Calculated properties

## Pb<sub>5</sub>STe<sub>2</sub>Se<sub>2</sub> (Imm2, no. 44), uniaxial strain ε = +1.5% along [010]
PET-OMAD-S (machine-learned potential) results
E<sub>strain</sub>: 2.320 meV atom⁻¹
σ<sub>uniaxial</sub> (tensile > 0): 1.611 GPa

## CrSeSO8 (Cm)
PBEsol+DMFT results
maximum dynamically screened moment of a d shell in the paramagnetic state: 2.030 μB
largest instantaneous d-shell magnetic moment: 2.369 μB

## Zr<sub>3</sub>Pt<sub>2</sub>NiSi<sub>3</sub> (P3m1, no. 156), in the unit cell of Ti<sub>3</sub>Pt<sub>2</sub>NiSi<sub>3</sub>
DFT (r2SCAN) results
m<sub>e</sub>*: 1.16 m_0

## Au<sub>2</sub>CuSn (P4/mmm, no. 123)
DFT (PBEsol) results
remark: without LO-TO splitting
highest-frequency Γ mode without LO–TO splitting: 147 cm^-1

## CoPt3Pd4 (C2/m)
DFT (PBEsol) results
theoretical E<sub>gap</sub>: 0.00 eV

## Mg<sub>5</sub>AgIn (P4/mmm, no. 123)
hybrid DFT (HSE06) results
formation energy per atom: -0.11 eV/atom

## beta-Al<sub>2</sub>TiO<sub>5</sub> (Cmcm, no. 63), +2% strain along [001], no Poisson relaxation
rigid-ion Morse (force field) results
remark: doubtful: it relaxed to a cell whose proportions differ from the given one's by over 8%
E<sub>strain</sub>: 2.811 meV atom⁻¹
σ<sub>uniaxial</sub> (tensile > 0): 4.228 GPa

## HgMg<sub>3</sub>S<sub>2</sub>Te<sub>2</sub> (R3m, no. 160)
AK13 results
m<sub>e</sub>*: 0.33 m_0

## BaCdNH (P6<sub>3</sub>mc, no. 186)
DFT (PBEsol) results
volume: 18.3 Å³/atom

## Li<sub>2</sub>CrBr<sub>4</sub> (C2/m, no. 12)
hybrid DFT (HSE06) results
theoretical E<sub>gap</sub>: 2.95 eV

## YAgAl (P-6m2, no. 187)
DFT (PBEsol) results
formation energy per atom: -0.45 eV/atom

## NbW2Mo8 (C2/m)
rev-vdW-DF2 results
DOS near E<sub>F</sub> (about ±0.4 eV): 0.582 states/eV per atom

## cinnabar-type HgSe (P3221), +3.6% shear strain between [11-20] and [1-100]
TASK results
strong optical absorption onset E<sub>onset</sub> at 10 μm⁻¹: 2.659 eV
spectral reflectance at 589 nm: 28.98 %
index of refraction n for 589 nm light: 3.329
extinction coefficient k at 589 nm: 0.098
index of refraction n for 193 nm light: 1.082
extinction coefficient k at 193 nm: 1.399
experiment: unstrained HgSe (F-43m): refractive index 3.46 (at 589 nm)

## CoNiGe2Si2 (R3m)
rMS-RPBEl results
remark: doubtful: it includes the strain energy of another functional's geometry
formation energy per atom: -0.29 eV/atom

## V<sub>2</sub>O<sub>5</sub> (P-1, no. 2)
DD-PBE0+SOC results
theoretical E<sub>gap</sub>: 3.52 eV
experiment: V2O5 (Pmmn): band gap 2.2 eV (indirect)

## GaAl<sub>3</sub>BP<sub>5</sub> (R3m, no. 160)
GFN1-xTB (tight binding) results
frequency of the lowest Γ-point optical mode (negative values denote imaginary frequencies): 60.09 cm^-1

## V<sub>2</sub>N (P4<sub>2</sub>/mnm, no. 136)
SevenNet-l3i5 (machine-learned potential) results
remark: without LO-TO splitting
highest-frequency Γ mode without LO–TO splitting: 536 cm^-1

## TiSiC2 (R3m)
DFT (r2SCAN) results
theoretical E<sub>gap</sub>: 1.54 eV

## Ni5Sn (R32), spins ferromagnetic
HISS results
magnetization M: 0.52 μ_B/atom

## Mo<sub>3</sub>WS<sub>12</sub> (Cm, no. 8)
r2SCAN+rVV10 results
m<sub>e</sub>*: 1.00 m_0

## 21H-SiC, biaxially strained by -1% in the (0001) plane
DFT (PBEsol) results
volume: 10.2 Å³/atom
experiment: unstrained SiC (R3m): volume 10.35 Å³/atom (diffraction)

## ErFeC<sub>2</sub> (Amm2, no. 38)
SevenNet-0 (machine-learned potential) results
volume: 12.0 Å³/atom

## Co<sub>2</sub>CuPtTi<sub>2</sub>Si<sub>6</sub> (Pm, no. 6)
DFT (PBEsol) results
remark: doubtful: the cells may differ in a second way, such as a distortion that only some of them made, so their differences needn't come from the stated change
DOS near E<sub>F</sub> (about ±0.4 eV): 0.669 states/eV per atom

## Sc<sub>2</sub>FeAlC (P4/mmm, no. 123), at 9 GPa
r2SCAN+rVV10 results
volume: 14.1 Å³/atom